Formula  Symmetry  System  Functional  Remark  Highest Γ-point phonon frequency [1/cm]  observed
InBSb2  P-4m2  -  DFT-PBEsol  without LO-TO splitting  490  -
rock-salt PbTe  Fm-3m  +2.25% biaxial strain in the (001) plane  DFT-PBEsol  without LO-TO splitting  46  unstrained PbTe (Fm-3m): highest zone-centre phonon 31.69 cm⁻¹ (300 K, zone-centre TO phonon)
LiIrIn₂  #225  -  DFT-PBEsol  without LO-TO splitting  330  -
RuAl (ruthenium aluminide)  #187  keeping the RuCu lattice  DFT-r2SCAN  without LO-TO splitting  349  -
W2BSi  P-6m2  -  PET-MAD-S 1.6 (machine-learned potential)  without LO-TO splitting  697  -
hexagonal sodium phosphide  #194  under biaxial strain of +1% in the (0001) plane  DFT-PBEsol  without LO-TO splitting  228  -
TiWMoNi  #216  -  EAM (force field)  without LO-TO splitting  272  -
ScSe (scandium monoselenide)  #225  keeping the LaSe lattice  DFT (LDA)  without LO-TO splitting  84  -
layered lithium cobalt oxide  #166  -  DFT-PBE  without LO-TO splitting  570  highest zone-centre phonon 595 cm⁻¹ (rhombohedral layered, Raman spectroscopy)
B2 WMo  -  -  DFT-PBEsol  without LO-TO splitting  187  -
hexagonal close-packed lutetium  -  (0001) in-plane biaxial strain of +3%, no out-of-plane cell relaxation  DFT-PBEsol  without LO-TO splitting  124  -
rock-salt TlCl  Fm-3m  -  DFT (LDA)  without LO-TO splitting  92  TlCl (Pm-3m): zone-centre TO phonon 63 cm⁻¹ (infrared reflectivity oscillator fit)